Simulation summary

DFT-PBE gives CHf2N2Zr (#156) an energy of formation of -1.54 eV/atom. DFT-PBEsol predicts that FeGe2LaPd (#22) (-0.8% biaxial strain in the (001) plane) has a net moment of 0.00 μB/atom. rVV10 predicts that BaI2PSc (#187) (at 6 GPa) has a volume of 34.5 Å³/atom. DFT-PBE predicts that Si8Sr5Zr3 (#5) has a density of states within about 0.4 eV of the Fermi level of 0.671 states/eV per atom. DFT-PBE gives AlIn2P3 (#156) (+2% biaxial strain in the (11-20) plane, other dimensions held) a mean distance to the nearest neighbour of 2.502 Å, a shortest distance from In to its first shell of neighbours of 2.569 Å and a longest distance from In to its first shell of neighbours of 2.631 Å. DFT-PBE gives GeSn3 (#115) (-2.4% biaxial strain in the (001) plane) a strain normal to the (001) plane of 2.209 %. DFT-PBE gives CuIn (#123) (started as Cmmm) a density of 8.300 g/cm³, a mean distance to the nearest neighbour of 2.872 Å, a lattice constant a of 3.101 Å, a lattice constant c of 3.712 Å and a shortest distance from Cu to another atom of 2.872 Å. MACE-MPA-0 (machine-learned potential) predicts that C7NbTa6 (#71) (-1% biaxial strain in the (001) plane) has a volume of 11.1 Å³/atom. DFT-PBE predicts that Cu3Pt (#225) has a volume of 13.0 Å³/atom. rVV10 predicts that AlCu (#166) (+2.4% uniaxial strain along [0001], other dimensions held) has a computed band gap of 0.00 eV. Experimentally, unstrained AlCu (body-centered orthorhombic) has a band gap of 0 eV (metallic, no gap). DFT-PBE gives ZnSiO3 (Ibam) (-1.5% biaxial strain in the (001) plane) a volume of 14.2 Å³/atom. In the lab, unstrained ZnSiO3 (C2/c) shows a volume of 11.05 Å³/atom (diffraction). DFT (LDA) predicts that BLiSe2 (#156) has a lowest optical phonon at the zone centre (negative if imaginary) of 61.99 cm⁻¹. optB88-vdW gives As3GaIn3P (#160) (-3% uniaxial strain along [11-20]) a computed band gap of 0.00 eV. DFT (LDA) predicts that orthorhombic BaI2 has a computed band gap of 3.12 eV. rigid-ion Morse (force field) gives Ba2O6SnTi (#123) (+3% biaxial strain in the (001) plane) (remark: without LO-TO splitting) a top optical phonon of 741 cm-1. revTPSS predicts that Hg8STe7 (Pmmm) (remark: doubtful: it includes the strain energy of another functional's geometry) has an energy of formation of -0.01 eV/atom. PET-OMAD-S (machine-learned potential) predicts that Si7Sn5 (#156) (+1.6% biaxial strain in the (10-10) plane) has a volume of 26.0 Å³/atom. DFT-PBE gives NTb (#225) (remark: doubtful) a density of states within about 0.2 eV of the Fermi level of 1.038 states/eV per atom and a spin polarisation near the Fermi level of -93.36 %. DFT-PBEsol predicts that GeLa2O7Si (#8) has a mean electron mass of 0.52 m_e. DFT-PBEsol predicts that InN2Sc (#166) (-2.4% biaxial strain in the (0001) plane) has a computed smallest direct gap of 2.586 eV. DFT-PBEsol gives LuO7ScSi2 (#5) (+5.4% shear strain between [010] and [001]) a mean electron mass of 2.18 m_e. DFT (LDA) predicts that CdHg2Te3 (#5) (-1.5% uniaxial strain along [100]) (remark: doubtful: it relaxed to a cell whose proportions differ from the given one's by over 8%) has an energy relative to the unstrained cell of 0.894 meV/atom and a uniaxial stress, positive in tension of -0.653 GPa. DFT (LDA) predicts that a freestanding sheet of MoS4W (+2.25% biaxial strain in its plane) (remark: without LO-TO splitting) has a top optical phonon of 454 cm-1. DFT-PBEsol predicts that Li7Mn4O12Rh (#5) has a net moment of 0.58 μB/atom.